formula, space group, case, functional, remark, result, measured
Ne (neon), Im3̄m, "(001) in-plane biaxial strain of +3%, no out-of-plane cell relaxation", HSE06+BSE, -, binding energy of the first direct exciton 4.002 eV; E_opt (first bright exciton) 10.57 eV; refractive index at λ = 589 nm from the Bethe–Salpeter equation 1.156, "unstrained Ne (solid, Fm-3m): exciton binding energy 4.1 eV (Frenkel exciton, gap minus lowest exciton energy)"
C₆H₇FO₃, P1, pressure: 2 GPa, r2SCAN+D3(BJ), -, orientationally averaged effective hole mass (harmonic average) 5.552 m_0, -
Nb₂C (niobium hemicarbide), P3̄m1, "biaxial ε∥ = +1%, (112̄0) plane", vdW-DF2, -, "average DOS within approximately ±0.2 eV of the Fermi level 0.413 states/eV per atom; mean Fermi velocity ⟨vF⟩ 2.862 10⁵ m/s; energy relative to the unstrained structure 3.540 meV per atom; average in-plane normal stress (+ tensile, − compressive) 3.867 GPa", -
TiMoTaC₃, P3m1, pressure: 16 GPa, r2SCAN meta-GGA, -, average DOS within approximately ±0.2 eV of the Fermi level 0.362 states/eV per atom, -
Pb₆STe₅, C2/m, "biaxial ε∥ = +1%, (010) plane", r2SCAN meta-GGA, -, lattice constant a 23.88 angstrom; lattice parameter b 4.526 angstrom; lattice parameter c 7.968 angstrom; ρ 7.824 g cm⁻³; mean NN distance 3.181 angstrom; minimum distance from S to its nearest neighbors 3.075 angstrom, -
Ti, Fm-3m, -, DFT (PBEsol), -, bulk elastic modulus 114 GPa, "Ti (P63/mmc): bulk modulus 106.4 GPa (300 K, isothermal)"
Ti₃ZrIn₂C₂, P3̄m1, -, PET-OMAD-S (machine-learned potential), without LO-TO splitting, highest-frequency Γ mode without LO–TO splitting 629 cm⁻¹, -
CaAg₂GeS₄, I4̄2m, -1.5% [001] uniaxial strain, MN12-SX, -, calculated band gap 1.1 eV, -
VMnAl₂, P4/mmm, "biaxial ε∥ = -1.5%, (001) plane", r2SCAN meta-GGA, -, magnetic moment 0.8 μ_B/atom, -
ZrVW, Imma, -, r2SCAN meta-GGA, -, average volume per atom 17 A^3/atom, -
Cs₂CaZn₂S₄, C2/m, -1% [010] uniaxial strain, HSE06 hybrid DFT, -, lattice constant a 15.63 angstrom; lattice parameter b 4.021 angstrom; lattice parameter c 8.114 angstrom; ρ 3.877 g cm⁻³; mean NN distance 2.646 angstrom; minimum distance from Zn to its nearest neighbors 2.287 angstrom, -
Ti5Al2C3, R-3m, +1% biaxial strain in the (11-20) plane, HSE12, -, average DOS within approximately ±0.2 eV of the Fermi level 0.211 states/eV per atom, -
HfTiVS6, P3m1, on the lattice of HfTiVSe6, rev-vdW-DF2, -, magnetic moment 0.1 μ_B/atom, -
L12 MnPt₃, -, -, SCAN+rVV10, -, average DOS within approximately ±0.2 eV of the Fermi level 0.639 states/eV per atom; mean Fermi velocity ⟨vF⟩ 4.869 10⁵ m/s; spin polarization ratio near the Fermi energy 30.63 %; maximum site-projected spin moment 4.017 μ_B, "ordered moment 3.6 μB (for Mn, 77 K, neutron diffraction with magnetization)"
NaC (disodium acetylide), Immm, -, HSE06 hybrid DFT, -, calculated min. direct gap 4.766 eV, -
Ag3HfH7, Fmm2, -, DFT (PBEsol), -, ρ 8.817 g cm⁻³; mean NN distance 1.915 angstrom; lattice constant a 6.000 angstrom; lattice parameter b 6.333 angstrom; lattice parameter c 10.09 angstrom; mean first-shell distance ⟨R⟩ for the H site 1.925 angstrom, -